DFT results

Calculations on AgNaGe2H6 (space group Pm, No. 6) with LDA yield an average electron effective mass of 0.39 m₀.
Calculations on Al2Ga2Zn4CaLi (space group C222, No. 21) with WC yield a mean density of states in a window of roughly ±0.4 eV centred on E_F of 0.365 states/eV per atom.
With HSE06, we obtain for BaSrS2O6 (space group R-3) a bulk modulus B_0 of 47 GPa.
Calculations on CsCl-type ruthenium monoaluminide (uniaxially strained by -1.2% along [001]) with r2SCAN+SOC yield a mean density of states in a window of roughly ±0.2 eV centred on E_F of 0.743 states/eV per atom, an average electron speed at the Fermi level of 5.778 10⁵ m/s, a free-carrier plasma energy averaged over all directions of 7.927 eV, an intraband plasma frequency ω_p (E ∥ ab) of 7.911 eV, an unscreened plasma frequency along c of 7.957 eV and a mean ρ_0 × λ over crystal directions of 5.663 10⁻¹⁶ Ω m².
With HSE06, we obtain for Bi4HgCd3As4 (space group P3m1, No. 156) a cell volume per atom of 27.0 Å³/atom.
Calculations on TiAlSiN (space group P63mc, No. 186) with MACE-MPA-0 (machine-learned potential) (remark: doubtful: it relaxed to a cell whose proportions differ from the given one's by over 8%) yield a cell volume per atom of 12.2 Å³/atom.
Calculations on SnZrCa2N4 (space group P2/m, No. 10) with HSE12s yield a calculated minimum direct band gap of 2.401 eV, a directionally averaged hole effective mass (harmonic mean) of 0.461 m₀, a shear modulus (VRH average) of 118.8 GPa, a VRH-averaged elastic modulus E of 290.1 GPa, a polycrystalline Poisson's ratio ν (Hill average) of 0.221 and a longitudinal sound speed in the polycrystalline material of 7.749 km/s.
With PBEsol, we obtain for lithium orthotellurate (space group R-3, No. 148) a cell volume per atom of 8.8 Å³/atom. Experiment gives it a volume of 9.69 Å³/atom (diffraction).
Calculations on KLaSn2O6 (space group Imm2) with MACE-MPA-0 (machine-learned potential) yield a frequency of the lowest Γ-point optical mode (negative values denote imaginary frequencies) of -86.92 cm-1.
Calculations on Al2InB2N5 (space group Imm2, No. 44) with PBEsol (remark: doubtful) yield a directionally averaged hole effective mass (harmonic mean) of 0.755 m₀.
Calculations on Mg3ZnTi2O8 (space group R-3m) with r2SCAN+D3(BJ) yield an average electron effective mass of 4.25 m₀.
Calculations on AlGaCdSTe2Se (space group P1, No. 1) with TM yield a cell volume per atom of 27.7 Å³/atom.